Calculated properties

PBE+rVV10L+U run on Pb2BiVO6 (P4/mmm) (remark: not the ground state) finished: magnetic moment per atom = 0.10 Bohr magnetons per atom
LDA run on MnCoNi6 (R-3m) finished: magnetic moment per atom = 0.94 Bohr magnetons per atom
PBE run on KCuVN2 (No. 115), uniaxial strain ∥ [110]: +2%, transverse dimensions constant finished: magnetic moment per atom = 0.19 Bohr magnetons per atom
PBEsol run on FeMn2CSn (No. 123), uniaxial strain ∥ [100]: +3%, transverse dimensions constant finished: magnetic moment per atom = 0.82 Bohr magnetons per atom
HSE06 run on MgMn3F8 (No. 71) finished: magnetic moment per atom = 0.42 Bohr magnetons per atom
r2SCAN run on Mn5Ga3Al2 (No. 12), antiferromagnetic order between adjacent (010) planes finished: magnetic moment per atom = 0.00 Bohr magnetons per atom
WC run on FeCoB (No. 38), +3% strain applied along the [100] axis finished: magnetic moment per atom = 0.97 Bohr magnetons per atom
rev-vdW-DF2 run on ReAg2Cl6 (No. 148), (0001) biaxial strain, ε = -0.8% finished: magnetic moment per atom = 0.33 Bohr magnetons per atom
r2SCAN+D3(BJ) run on CrI2 (No. 4), (010) biaxial strain, ε = +3% finished: magnetic moment per atom = 0.00 Bohr magnetons per atom
rev-vdW-DF2 run on daubréelite (FeCr2S4) finished: magnetic moment per atom = 0.29 Bohr magnetons per atom [lab value: saturation moment per atom = 0.2686 μB (normal spinel, single crystal, 4.2 K, SQUID magnetometry)]
optB88-vdW run on NbCo (No. 187) finished: magnetic moment per atom = 0.25 Bohr magnetons per atom
PBEsol run on CoAg2Cu2 (No. 160) finished: magnetic moment per atom = 0.32 Bohr magnetons per atom
PBE run on RhCo2Ni (No. 156) finished: magnetic moment per atom = 1.20 Bohr magnetons per atom
HSEsol run on AgCrZrSe4 (No. 10) finished: magnetic moment per atom = 0.43 Bohr magnetons per atom
rVV10 run on WMoBi2Cl2 (No. 187) finished: magnetic moment per atom = 0.16 Bohr magnetons per atom
HSE06 run on Ti2VS4Se2 (No. 156) finished: magnetic moment per atom = 0.12 Bohr magnetons per atom
PBE+U run on Mn2Cu5O6 (No. 162) finished: magnetic moment per atom = 0.54 Bohr magnetons per atom
PBE run on Pb2RuTaO6 (No. 225), 4 GPa finished: magnetic moment per atom = 0.10 Bohr magnetons per atom
r2SCAN run on RbMn3As5O19 (No. 8) finished: magnetic moment per atom = 0.32 Bohr magnetons per atom
PBE run on La2Ni2Tl (No. 55) finished: magnetic moment per atom = 0.00 Bohr magnetons per atom
PBEsol run on Nd2CuO4 (No. 139) finished: magnetic moment per atom = 0.80 Bohr magnetons per atom
LAK run on VPtS4 (P2/m) finished: magnetic moment per atom = 0.18 Bohr magnetons per atom
LDA run on Li2FeTe2 (No. 115), (001) biaxial strain, ε = -1% (remark: not the ground state) finished: magnetic moment per atom = 0.79 Bohr magnetons per atom
PBE run on Mn2HgSn2 (Cmce) finished: magnetic moment per atom = 0.00 Bohr magnetons per atom
PBEsol run on CoPtPdNi (No. 47) finished: magnetic moment per atom = 0.84 Bohr magnetons per atom
r2SCAN run on CdMn2SiO5 (No. 129) finished: magnetic moment per atom = 0.00 Bohr magnetons per atom
rSCAN run on OsMnO4 (Cmmm) (remark: doubtful) finished: magnetic moment per atom = 0.28 Bohr magnetons per atom
LDA run on Fe3TlTe3 (No. 176), +0.8% strain applied along the [0001] axis finished: magnetic moment per atom = 0.87 Bohr magnetons per atom
PBE run on Li2MnFeO4 (No. 119), -2% strain applied along the [110] axis (remark: doubtful) finished: magnetic moment per atom = 0.99 Bohr magnetons per atom
PBEsol run on Mn2Co3Ni3 (No. 115), uniaxial strain ∥ [001]: +2%, transverse dimensions constant finished: magnetic moment per atom = 1.26 Bohr magnetons per atom
LDA (VWN) run on Ru4Co (P-3m1) finished: magnetic moment per atom = 0.27 Bohr magnetons per atom
vdW-DF run on NiCu3 (No. 67) finished: magnetic moment per atom = 0.09 Bohr magnetons per atom